* Cd₆S₃Se₂Te (space group P31m, no. 157): PET-OMAD-S (machine-learned potential) mean atomic volume 27.3 Å³ per atom
* MnFePdNi (space group Pmmm, no. 47): DFT (PBE) mean atomic volume 13.2 Å³ per atom
* NaZnCO₃F (space group P6̄m2, no. 187), at 4 GPa: DFT-LDA mean atomic volume 10.2 Å³ per atom
* rock-salt HfN: DFT (PBE) (remark: doubtful) mean atomic volume 11.7 Å³ per atom [lab value: volume = 11.53 Å³/atom (diffraction)]
* MgAl₂HfO₆ (space group Imm2, no. 44): DFT (PBE) mean atomic volume 9.8 Å³ per atom
* In₂GaAlP₄ (space group Cm, no. 8), -1% biaxial strain in the (001) plane: GFN1-xTB (tight binding) mean atomic volume 23.6 Å³ per atom
* AgCuPdBi (space group F4̄3m, no. 216): r2SCAN meta-GGA mean atomic volume 18.0 Å³ per atom
* Ti₂Ga (space group P6₃/mmc, no. 194), +1% uniaxial strain along [11-20]: DFT (PBEsol) mean atomic volume 15.8 Å³ per atom [lab value: unstrained Ti2Ga (P63/mmc): volume = 16.15 Å³/atom (diffraction)]
* Ba₂ZrSnO₆ (space group Fm3̄m, no. 225), at 4 GPa: rigid-ion Morse (force field) mean atomic volume 14.1 Å³ per atom
* CaPbHf2O6 (space group Pmm2): SevenNet-l3i5 (machine-learned potential) mean atomic volume 14.3 Å³ per atom
* Ba₂TiSnO₆ (space group Fm3̄m, no. 225), at 3 GPa: PET-OMAD-S+D3(BJ) (machine-learned potential) mean atomic volume 12.8 Å³ per atom
* hexagonal CdTe: DFT (PBEsol) mean atomic volume 34.2 Å³ per atom [lab value: CdTe (F-43m): volume = 34.01 Å³/atom (diffraction)]
* MnCoPtNi (space group Pmm2, no. 25): DFT (PBEsol) mean atomic volume 12.3 Å³ per atom
* ZrSSe (space group P3m1): PBE+D3(BJ) mean atomic volume 23.1 Å³ per atom
* SiGa (space group Fm3̄m, no. 225): PET-OMAD-S (machine-learned potential) mean atomic volume 17.3 Å³ per atom
* MgZn₇Te₈ (space group Pm, no. 6), +0.8% uniaxial strain along [100]: PET-MAD-S 1.6 (machine-learned potential) mean atomic volume 29.2 Å³ per atom
* Au₂ZnGeS₄ (space group I4̄2m, no. 121): PET-MAD-S 1.6 (machine-learned potential) mean atomic volume 21.0 Å³ per atom
* MgZn₄S₅ (space group R3m, no. 160), +1% biaxial strain in the (0001) plane: DFT-LDA mean atomic volume 19.5 Å³ per atom
* SnSi2 (space group Imm2): r2SCAN meta-GGA mean atomic volume 24.6 Å³ per atom
* BaSrCd₄Sb₄ (space group P2/m, no. 10): r2SCAN meta-GGA mean atomic volume 31.8 Å³ per atom
* NiP₂F₁₂ (space group I4̄2d, no. 122): PBE+U mean atomic volume 12.9 Å³ per atom
* Hf₂Ag (space group I4/mmm, no. 139): DFT (PBEsol) (remark: doubtful) mean atomic volume 19.8 Å³ per atom
* TiIrO3 (space group R3c): SevenNet-l3i5 (machine-learned potential) mean atomic volume 10.8 Å³ per atom
* GaFe3O6 (space group R3): DFT (PBEsol) mean atomic volume 9.7 Å³ per atom
* Cd2Mg2S3Se (space group P3m1): MACE-MPA-0 (machine-learned potential) mean atomic volume 25.8 Å³ per atom
* CoW₂Ge₃Si₃ (space group I4mm, no. 107): optB88-vdW mean atomic volume 14.3 Å³ per atom
* SnGeSi (space group Pmm2, no. 25): DFT (PBEsol) mean atomic volume 25.4 Å³ per atom
* Ru₂Nb₃N₅ (space group R3̄m, no. 166): r2SCAN meta-GGA mean atomic volume 10.3 Å³ per atom
* KAgBr₃ (space group R3c, no. 161): DFT (PBE) mean atomic volume 31.1 Å³ per atom
* Ba2In2O5 (space group Ima2), -2.25% uniaxial strain along [100]: DFT (PBEsol) mean atomic volume 16.8 Å³ per atom [lab value: unstrained Ba2In2O5 (Ima2): volume = 16.97 Å³/atom (diffraction)]
* Zr₂V₃W₄Mo (space group Cmm2, no. 35), +1% uniaxial strain along [010]: MACE-MPA-0 (machine-learned potential) mean atomic volume 16.5 Å³ per atom
* SnHfO4 (space group Cmmm): DFT-LDA mean atomic volume 12.0 Å³ per atom